Formula	Space group	Case	measured	Theory	Remark	Result
ordered MgS<sub>0.2</sub>Se<sub>0.8</sub>	I4/mmm	+1.5% biaxial strain in the (001) plane	-	r²SCAN	-	calculated smallest direct gap 2.648 eV
ordered Cd<sub>0.5</sub>Hg<sub>0.25</sub>Zn<sub>0.25</sub>Te	Cm	-	-	M11	-	calculated smallest direct gap 5.336 eV
AgCs<sub>5</sub>Br<sub>4</sub>	I4/mmm	-	-	r²SCAN	-	calculated smallest direct gap 1.824 eV
Mg3Cd3Se5Te	P3m1	-2.4% uniaxial strain along [0001]	-	optB88-vdW	-	calculated smallest direct gap 0.521 eV
LiVOsSi	F-43m	-	-	HSE	-	calculated smallest direct gap 1.613 eV
TlRb<sub>3</sub>Cl<sub>4</sub>	I4/mmm	+1.5% biaxial strain in the (100) plane	-	HSE	-	calculated smallest direct gap 4.830 eV
ordered Cd<sub>0.25</sub>Hg<sub>0.75</sub>Te	R3m	at 0.5 GPa	-	HSE	-	calculated smallest direct gap 0.237 eV
GaLiSi<sub>2</sub>O<sub>6</sub>	C222	-	-	GGA-PBEsol	-	calculated smallest direct gap 4.719 eV
Sr2ZnO2Br2	C2/m	on the lattice of Sr2ZnO2I2	-	DD-r²SCANH	-	calculated smallest direct gap 6.228 eV
TaMnCoAl	F-43m	at 1.5 GPa	-	evGW0@r²SCAN	-	calculated smallest direct gap 0.393 eV
ordered Mg<sub>2</sub>In<sub>0.5</sub>Ga<sub>0.5</sub>PN<sub>4</sub>	Pm	-	-	HSE	-	calculated smallest direct gap 3.639 eV
SrS	P6<sub>3</sub>/mmc	-	SrS (phase not stated): smallest direct gap 4.83 eV (2 K, at X)	RS-DDH	-	calculated smallest direct gap 4.369 eV
Ga<sub>4</sub>SiO<sub>8</sub>	C2/m	+1.5% biaxial strain in the (001) plane	-	HSE	-	calculated smallest direct gap 4.389 eV
ordered Mg<sub>0.25</sub>Zn<sub>0.75</sub>Se<sub>0.5</sub>Te<sub>0.5</sub>	P3m1	-3.6% biaxial strain in the (0001) plane	-	GGA-PBEsol	-	calculated smallest direct gap 0.469 eV
ReK<sub>2</sub>RbO<sub>4</sub>	I-4	-1.6% biaxial strain in the (001) plane	-	LC-ωPBE	-	calculated smallest direct gap 9.249 eV; E<sub>strain</sub> 2.237 meV per atom; average in-plane stress (tensile positive) -1.150 GPa
ScFrTe<sub>2</sub>	P6<sub>3</sub>/mmc	-	-	HSE	-	calculated smallest direct gap 1.961 eV
ordered SrI<sub>0.5</sub>Br<sub>1.5</sub>	P-4m2	-	-	HSE	-	calculated smallest direct gap 4.888 eV; directionally averaged hole effective mass (harmonic mean) 0.778 m₀
zinc-blende Si<sub>0.5</sub>Ge<sub>0.5</sub>	F-43m	+1% uniaxial strain along [110], other dimensions held	-	HSE	-	calculated smallest direct gap 2.455 eV
WMo<sub>2</sub>Si<sub>6</sub>	C222	-	-	rSCAN	doubtful: the gap is so narrow that the bands may be crossed or inverted	calculated smallest direct gap 0.671 eV
HfNCl	Pmmn	-	HfNCl (R-3m): smallest direct gap 4.0 eV (powder, optical spectroscopy)	HSE06+D3(BJ)	-	calculated smallest direct gap 3.261 eV
MgAs<sub>2</sub>O<sub>6</sub>	P-31m	-	-	HSE	-	calculated smallest direct gap 5.332 eV
AlAgCd<sub>2</sub>Te<sub>4</sub>	I-42m	on the lattice of Mg2AgAlTe4	-	r²SCANh	-	calculated smallest direct gap 1.954 eV
Cu<sub>2</sub>MgSiS<sub>4</sub>	I-42m	-	Cu2MgSiS4 (Pmn21): band gap 3.2 eV (powder, UV/Vis/NIR diffuse reflectance)	PBE0	-	calculated smallest direct gap 3.671 eV
4H-SnS<sub>2</sub>	-	+1.12% shear strain between [1-100] and [0001]	unstrained SnS2 (CdI2 type (C6), P-3m1): smallest direct gap 2.88 eV (direct transition, optical absorption)	rev-vdW-DF2	-	calculated smallest direct gap 1.312 eV
ordered Sc<sub>0.75</sub>Al<sub>0.25</sub>N	Cmmm	-1.5% biaxial strain in the (001) plane	-	M05-2X	-	calculated smallest direct gap 4.041 eV
BaNa2SnS2Se2	C2	-	-	HSE	-	calculated smallest direct gap 3.245 eV
LiSrAs	P-6m2	-	-	HSE	-	calculated smallest direct gap 1.505 eV
ordered Sn<sub>0.5</sub>Ge<sub>0.5</sub>O	P4mm	-1.5% biaxial strain in the (001) plane	-	HSE12	-	calculated smallest direct gap 3.023 eV
Sn2HfSiO6	R3	-1% biaxial strain in the (0001) plane	-	GW (G0W0 from HSE06)	-	calculated smallest direct gap 5.051 eV
wurtzite MgSe	-	+2% biaxial strain in the (0001) plane	unstrained MgSe (zinc blende, F-43m): band gap 4.05 eV (300 K)	GW (G0W0 from r²SCAN)	-	calculated smallest direct gap 4.236 eV
GaCsTe<sub>2</sub>	C2/c	-	-	DD-RSH-CAM	-	calculated smallest direct gap 2.873 eV
ordered Hf<sub>0.5</sub>Zr<sub>0.5</sub>SSe	C2/m	-	-	HISS	-	calculated smallest direct gap 1.518 eV